Computed values

According to PET-MAD-S 1.6 (machine-learned potential), trigonal AlBPSb (P3m1) (P = 6 GPa) has an average κL at 300 K of 90.50 W m⁻¹ K⁻¹, a lattice contribution to the thermal conductivity normal to the c axis at 300 K of 104.8 W m⁻¹ K⁻¹, a κph ∥ c at 300 K of 61.87 W m⁻¹ K⁻¹ and a lattice thermal conductivity (κxx + κyy + κzz)/3 at 300 K with one isotope per element of 94.33 W m⁻¹ K⁻¹. At the DFT-PBEsol level, beta-SrCN2 (R-3m) (+1.6% biaxial strain in the (0001) plane) (remark: doubtful) shows an average κL at 300 K of 8.426 W m⁻¹ K⁻¹, a lattice contribution to the thermal conductivity normal to the c axis at 300 K of 8.165 W m⁻¹ K⁻¹, a κph ∥ c at 300 K of 8.949 W m⁻¹ K⁻¹ and a lattice thermal conductivity (κxx + κyy + κzz)/3 at 300 K with one isotope per element of 8.454 W m⁻¹ K⁻¹. At the PET-OMAD-S (machine-learned potential) level, tetragonal Ge2Si (I4_1/amd) shows an average κL at 300 K of 46.96 W m⁻¹ K⁻¹, a lattice contribution to the thermal conductivity normal to the c axis at 300 K of 52.79 W m⁻¹ K⁻¹, a κph ∥ c at 300 K of 35.29 W m⁻¹ K⁻¹ and a lattice thermal conductivity (κxx + κyy + κzz)/3 at 300 K with one isotope per element of 55.44 W m⁻¹ K⁻¹. According to PET-OMat-S (machine-learned potential), 2H delafossite CuAlO2 has an average κL at 300 K of 44.94 W m⁻¹ K⁻¹, a lattice contribution to the thermal conductivity normal to the c axis at 300 K of 43.45 W m⁻¹ K⁻¹, a κph ∥ c at 300 K of 47.92 W m⁻¹ K⁻¹ and a lattice thermal conductivity (κxx + κyy + κzz)/3 at 300 K with one isotope per element of 45.52 W m⁻¹ K⁻¹. As measured, CuAlO2 (delafossite, R-3m) has a thermal conductivity of 3.5 W/(m K) (298 K). At the DFT-PBEsol level, zinc-blende GaP (F-43m) shows an average κL at 300 K of 104.9 W m⁻¹ K⁻¹ and a lattice thermal conductivity (κxx + κyy + κzz)/3 at 300 K with one isotope per element of 117.1 W m⁻¹ K⁻¹. Measurements on GaP (F-43m) find a thermal conductivity of 100 W/(m K) (300 K). According to PET-MAD-S 1.6 (machine-learned potential), rhombohedral ordered Ga0.5Al0.5N (R-3m) has an average κL at 300 K of 11.59 W m⁻¹ K⁻¹, a lattice contribution to the thermal conductivity normal to the c axis at 300 K of 12.79 W m⁻¹ K⁻¹, a κph ∥ c at 300 K of 9.186 W m⁻¹ K⁻¹ and a lattice thermal conductivity (κxx + κyy + κzz)/3 at 300 K with one isotope per element of 11.64 W m⁻¹ K⁻¹. At the PET-OMat-S (machine-learned potential) level, B2AsSb (P-4m2) shows an average κL at 300 K of 252.8 W m⁻¹ K⁻¹, a lattice contribution to the thermal conductivity normal to the c axis at 300 K of 289.2 W m⁻¹ K⁻¹, a κph ∥ c at 300 K of 179.9 W m⁻¹ K⁻¹ and a lattice thermal conductivity (κxx + κyy + κzz)/3 at 300 K with one isotope per element of 322.7 W m⁻¹ K⁻¹. According to PET-MAD-S 1.6 (machine-learned potential), magnesite (MgCO3) (R-3c) (+1.6% biaxial strain parallel to (10-10)) has an average κL at 300 K of 13.23 W m⁻¹ K⁻¹, a lattice contribution to the thermal conductivity normal to the c axis at 300 K of 13.35 W m⁻¹ K⁻¹, a κph ∥ c at 300 K of 12.99 W m⁻¹ K⁻¹ and a lattice thermal conductivity (κxx + κyy + κzz)/3 at 300 K with one isotope per element of 13.53 W m⁻¹ K⁻¹. In experiments on unstrained MgCO3 (magnesite, R-3c), the thermal conductivity is 5.83 W/(m K) (polycrystal, 298 K, average over crystal orientations) and the thermal conductivity is 5.83 W/(m K) (polycrystal, 298 K). According to DFT-PBEsol, galena (PbS) (Fm-3m) has an average κL at 300 K of 2.100 W m⁻¹ K⁻¹ and a lattice thermal conductivity (κxx + κyy + κzz)/3 at 300 K with one isotope per element of 2.103 W m⁻¹ K⁻¹. Experiment gives it a thermal conductivity of 2.3 W/(m K) (galena). According to PET-MAD-S 1.6 (machine-learned potential), B1 BaTe (-0.75% uniaxial strain parallel to [001]) has an average κL at 300 K of 8.126 W m⁻¹ K⁻¹, a lattice contribution to the thermal conductivity normal to the c axis at 300 K of 7.816 W m⁻¹ K⁻¹, a κph ∥ c at 300 K of 8.745 W m⁻¹ K⁻¹ and a lattice thermal conductivity (κxx + κyy + κzz)/3 at 300 K with one isotope per element of 8.345 W m⁻¹ K⁻¹. At the DFT-PBEsol level, Mg3ZnS4 (P-43m) shows an average κL at 300 K of 14.84 W m⁻¹ K⁻¹ and a lattice thermal conductivity (κxx + κyy + κzz)/3 at 300 K with one isotope per element of 15.48 W m⁻¹ K⁻¹. According to PET-OMAD-S (machine-learned potential), trigonal Ga2AlN3 (P3m1) (+1% biaxial strain parallel to (0001)) has an average κL at 300 K of 109.8 W m⁻¹ K⁻¹, a lattice contribution to the thermal conductivity normal to the c axis at 300 K of 122.4 W m⁻¹ K⁻¹, a κph ∥ c at 300 K of 84.70 W m⁻¹ K⁻¹ and a lattice thermal conductivity (κxx + κyy + κzz)/3 at 300 K with one isotope per element of 119.9 W m⁻¹ K⁻¹. At the PET-MAD-S 1.6 (machine-learned potential) level, trigonal CaMg2As2 (P-3m1) (-0.75% biaxial strain parallel to (0001)) shows an average κL at 300 K of 7.112 W m⁻¹ K⁻¹, a lattice contribution to the thermal conductivity normal to the c axis at 300 K of 7.790 W m⁻¹ K⁻¹, a κph ∥ c at 300 K of 5.755 W m⁻¹ K⁻¹ and a lattice thermal conductivity (κxx + κyy + κzz)/3 at 300 K with one isotope per element of 7.208 W m⁻¹ K⁻¹. At the PET-OMAD-S (machine-learned potential) level, CaCd2P2 (P-3m1) (-1.2% biaxial strain in the (0001) plane) shows an average κL at 300 K of 3.182 W m⁻¹ K⁻¹, a lattice contribution to the thermal conductivity normal to the c axis at 300 K of 3.438 W m⁻¹ K⁻¹, a κph ∥ c at 300 K of 2.668 W m⁻¹ K⁻¹ and a lattice thermal conductivity (κxx + κyy + κzz)/3 at 300 K with one isotope per element of 3.222 W m⁻¹ K⁻¹. At the PET-OMat-S (machine-learned potential) level, tetragonal B2PSb (P-4m2) (P = 8 GPa) shows an average κL at 300 K of 253.5 W m⁻¹ K⁻¹, a lattice contribution to the thermal conductivity normal to the c axis at 300 K of 282.2 W m⁻¹ K⁻¹, a κph ∥ c at 300 K of 196.1 W m⁻¹ K⁻¹ and a lattice thermal conductivity (κxx + κyy + κzz)/3 at 300 K with one isotope per element of 331.5 W m⁻¹ K⁻¹. According to DFT-PBEsol, antifluorite Li2Se (Fm-3m) has an average κL at 300 K of 10.96 W m⁻¹ K⁻¹ and a lattice thermal conductivity (κxx + κyy + κzz)/3 at 300 K with one isotope per element of 11.97 W m⁻¹ K⁻¹. According to PET-OMat-S+D3(BJ) (machine-learned potential), rhombohedral GaAlO3 (R3m) has an average κL at 300 K of 8.310 W m⁻¹ K⁻¹, a lattice contribution to the thermal conductivity normal to the c axis at 300 K of 10.49 W m⁻¹ K⁻¹, a κph ∥ c at 300 K of 3.951 W m⁻¹ K⁻¹ and a lattice thermal conductivity (κxx + κyy + κzz)/3 at 300 K with one isotope per element of 8.342 W m⁻¹ K⁻¹. According to PET-OMat-S (machine-learned potential), hexagonal CdS (P = 2 GPa) has an average κL at 300 K of 13.09 W m⁻¹ K⁻¹, a lattice contribution to the thermal conductivity normal to the c axis at 300 K of 12.39 W m⁻¹ K⁻¹, a κph ∥ c at 300 K of 14.47 W m⁻¹ K⁻¹ and a lattice thermal conductivity (κxx + κyy + κzz)/3 at 300 K with one isotope per element of 13.77 W m⁻¹ K⁻¹. In the lab, CdS (P63mc) at ambient pressure shows a thermal conductivity of 20 W/(m K) (300 K, approximate) and a thermal conductivity of 20 W/(m K) (along c, 300 K). In the lab, CdS (greenockite, P63mc) at ambient pressure shows a thermal conductivity of 14 W/(m K) (in the basal plane). At the PET-MAD-S 1.6 (machine-learned potential) level, tetragonal ZrO2 (P = 7.5 GPa) shows an average κL at 300 K of 7.863 W m⁻¹ K⁻¹, a lattice contribution to the thermal conductivity normal to the c axis at 300 K of 8.537 W m⁻¹ K⁻¹, a κph ∥ c at 300 K of 6.516 W m⁻¹ K⁻¹ and a lattice thermal conductivity (κxx + κyy + κzz)/3 at 300 K with one isotope per element of 7.909 W m⁻¹ K⁻¹. As measured, ZrO2 (P42/nmc) at ambient pressure has a thermal conductivity of 2.3 W/(m K) (TZP ceramic). As measured, ZrO2 (tetragonal, P42/nmc) at ambient pressure has a thermal conductivity of 2.5 W/(m K) (ceramic, 293 K, Y2O3-stabilised (Y-TZP)). According to PET-MAD-S 1.6 (machine-learned potential), tetragonal ordered ZnSe0.5Te0.5 (P-4m2) has an average κL at 300 K of 15.62 W m⁻¹ K⁻¹, a lattice contribution to the thermal conductivity normal to the c axis at 300 K of 15.86 W m⁻¹ K⁻¹, a κph ∥ c at 300 K of 15.15 W m⁻¹ K⁻¹ and a lattice thermal conductivity (κxx + κyy + κzz)/3 at 300 K with one isotope per element of 16.33 W m⁻¹ K⁻¹. According to DFT-PBEsol, Li2O (Fm-3m) (remark: doubtful) has an average κL at 300 K of 20.72 W m⁻¹ K⁻¹ and a lattice thermal conductivity (κxx + κyy + κzz)/3 at 300 K with one isotope per element of 21.41 W m⁻¹ K⁻¹. According to PET-MAD-S 1.6 (machine-learned potential), tetragonal ordered Mg0.5Cd0.5Te (P-4m2) has an average κL at 300 K of 6.230 W m⁻¹ K⁻¹, a lattice contribution to the thermal conductivity normal to the c axis at 300 K of 6.474 W m⁻¹ K⁻¹, a κph ∥ c at 300 K of 5.742 W m⁻¹ K⁻¹ and a lattice thermal conductivity (κxx + κyy + κzz)/3 at 300 K with one isotope per element of 6.390 W m⁻¹ K⁻¹. According to PET-OMAD-S (machine-learned potential), Ge5Si (P3m1) has an average κL at 300 K of 32.91 W m⁻¹ K⁻¹, a lattice contribution to the thermal conductivity normal to the c axis at 300 K of 35.13 W m⁻¹ K⁻¹, a κph ∥ c at 300 K of 28.45 W m⁻¹ K⁻¹ and a lattice thermal conductivity (κxx + κyy + κzz)/3 at 300 K with one isotope per element of 36.73 W m⁻¹ K⁻¹. At the PET-OMat-S (machine-learned potential) level, anatase TiO2 (I41/amd) (+1% biaxial strain in the (001) plane) shows an average κL at 300 K of 5.619 W m⁻¹ K⁻¹, a lattice contribution to the thermal conductivity normal to the c axis at 300 K of 6.746 W m⁻¹ K⁻¹, a κph ∥ c at 300 K of 3.366 W m⁻¹ K⁻¹ and a lattice thermal conductivity (κxx + κyy + κzz)/3 at 300 K with one isotope per element of 5.628 W m⁻¹ K⁻¹. In the lab, TiO2 (I41/amd) shows a thermal conductivity of 13.9 W/(m K) (film, 345 nm, in the basal plane, 295 K, beam-offset time-domain thermoreflectance) and a thermal conductivity of 4.3 W/(m K) (film, 345 nm, along c, 295 K, time-domain thermoreflectance). In the lab, TiO2 (anatase, I41/amd) shows a thermal conductivity of 5.7 W/(m K) (300 nm polycrystalline sputtered film, through-thickness, electrical conductivity below 3 S/m, pulsed light heating thermoreflectance).